We ran LDA on CsSrBi in P4/nmm (at 3 GPa) and found that its calculated band gap is 1.10 eV.
When trigonal SrMgZn2Ga2 in P-3m1, #164 is calculated with HSE06, the calculated band gap is 0.00 eV.
When trigonal Sr5TaSb3O15 in P3m1, #156 is calculated with HSE06, the calculated band gap is 2.83 eV.
We ran PBEsol on tetragonal ordered Cs0.25Rb0.25K0.5CaP in I4mm, #107 and found that its calculated band gap is 1.51 eV.
When monoclinic Ta3TeSe5 in Cm, #8 is calculated with r2SCAN, the calculated band gap is 0.00 eV.
When rhombohedral CaCrBr6 in R-3, #148 is calculated with HSE12s (remark: doubtful: the run may have ended in a false, metastable or unconverged electronic or spin state), the calculated band gap is 0.00 eV.
When rhombohedral Ba2TlVO6 in R-3, #148 is calculated with HSE06 (remark: doubtful), the calculated band gap is 2.60 eV.
When monoclinic Ir8Ni3 in C2/m, #12 (uniaxial [001] strain of -0.75%) is calculated with optB88-vdW, the calculated band gap is 0.00 eV.
We ran GW (G0W0 from HSE06) on orthorhombic CuMoO4 in Cmcm, #63 (uniaxial [100] strain of +2.4%) and found that its calculated band gap is 5.07 eV.
When tetragonal RuFe2ZnC in P4/mmm, #123 (uniaxial [001] strain of +3.6%) is calculated with PBEsol+DMFT, the calculated band gap is 0.00 eV.
We ran revM06 on pyrochlore-type In2Si2O7 and found that its calculated band gap is 5.91 eV.
When TiNi3 in Pmmn (at 15 GPa) is calculated with LAK, the calculated band gap is 0.00 eV.
We ran HSE06 on MnCo2Ge in Fm-3m (+3% biaxial strain in the (001) plane) and found that its calculated band gap is 0.00 eV. Experiment gives unstrained MnCo2Ge (L21 Heusler, Fm-3m) a band gap of 0 eV (metallic, no gap).
We ran HSE06+D3 on rhombohedral Hf2SnSe6 in R-3, #148 and found that its calculated band gap is 0.85 eV.
When orthorhombic ordered Hf1.5Zr0.5Sb2O in Amm2, #38 is calculated with N12-SX, the calculated band gap is 0.00 eV.
We ran PBEsol on rhombohedral ordered Sr0.25Ca0.75HfSb2 in R-3m, #166 (at 6 GPa) and found that its calculated band gap is 0.00 eV.
When Cs2K2HfS4 in C222 is calculated with evGW@r2SCAN, the calculated band gap is 5.21 eV.
We ran HSE06 on monoclinic OsSe4 in C2/m, #12 and found that its calculated band gap is 0.00 eV.
We ran r2SCAN on orthorhombic LiGa3 in Cmmm, #65 (lattice parameters set to ZnGa3 values) and found that its calculated band gap is 0.00 eV.
We ran rev-vdW-DF2 on Zr3Te2 in I4/mmm and found that its calculated band gap is 0.00 eV.
We ran r2SCAN-L on triclinic ordered Zn0.5Cd0.5As4 in P-1, #2 and found that its calculated band gap is 0.00 eV.
When chalcopyrite CdSiAs2 in I-42d, #122 (at 4 GPa) is calculated with r2SCAN, the calculated band gap is 1.33 eV. Experiment gives CdSiAs2 (chalcopyrite, I-42d) at ambient pressure a band gap of 1.6 eV (298 K).
When rhombohedral IrO3 in R-3c, #167 ((11-20) biaxial strain, ε = -2%) is calculated with LDA, the calculated band gap is 0.00 eV.
When tetragonal RbLiSe in P4/nmm, #129 (uniaxial [100] strain of +2.4%) is calculated with GW (G0W0 from LDA), the calculated band gap is 3.69 eV.